Calculated properties

Hg3Se2Br2 (C2/m); BLYP (remark: it relaxed far from the starting structure); formation enthalpy: -0.24 eV/atom
CaFeSi2O6 (C2/c); PBE+U; lattice parameter a: 9.979 Å; lattice parameter b: 9.156 Å; unit cell dimension c: 5.333 Å; β: 105.34 deg [measured: a = 9.851, b = 9.021, c = 5.252 Å (powder XRD, on the paper's own axes)]
rock-salt NbC (Fm-3m); OFR2; formation enthalpy: -0.68 eV/atom [measured: formation enthalpy = -138.9 kJ/mol (298 K)]
rhombohedral B4C; r²SCAN0; lattice parameter a: 5.614 Å; unit cell dimension c: 12.019 Å [measured: a = 5.6, c = 12.12 Å]